DFT results

Task: estimate the LDA result for ordered Ge₀.₅Si₀.₅O₂ [No. 5] (at p = 12 GPa).
Answer: volume 11.2 Å³/atom

Q: What does PBE give for MgSnO₂ [No. 187]?
A: The volume is 16.4 Å³/atom.

Q: What does PBE+D3 give for CdI2 [R3m]?
A: The volume is 36.2 Å³/atom.
As measured, it has a volume of 35.47 Å³/atom (diffraction).

Task: estimate the PET-MAD-S 1.6 (machine-learned potential) result for ordered In₀.₅Al₀.₅Te [No. 166] ([11-20] axis strained uniaxially by +2.4%).
Answer: volume 28.8 Å³/atom

Q: What does PET-OMat-S (machine-learned potential) give for ordered Ta₀.₅Nb₀.₅Co₂ [No. 187] (+1.6% biaxial strain parallel to (0001))?
A: The volume is 12.9 Å³/atom.

Task: estimate the PBEsol result for KLaHfNbO₆ [No. 216] (at p = 2.5 GPa).
Answer: volume 13.1 Å³/atom

Q: What does PBE give for In₂GaNAs₂ [No. 156] (at p = 6 GPa)?
A: The volume is 21.4 Å³/atom.

Task: estimate the PBE+D3(BJ) result for ordered In₀.₇₅Ga₀.₂₅Se [No. 156].
Answer: volume 28.2 Å³/atom